| crystal | space group | case | method | result | lab value |
|---|---|---|---|---|---|
| Nd2O2S | P-3m1 | - | MACE-MPA-0 (machine-learned potential) | V/N 18.7 Å^3/atom | volume 18.31 Å³/atom (diffraction) |
| Zr2TiN2(100) | C2/m | 9.2 Å slab | r2SCAN | γ_surf 2.80 J m-2 | - |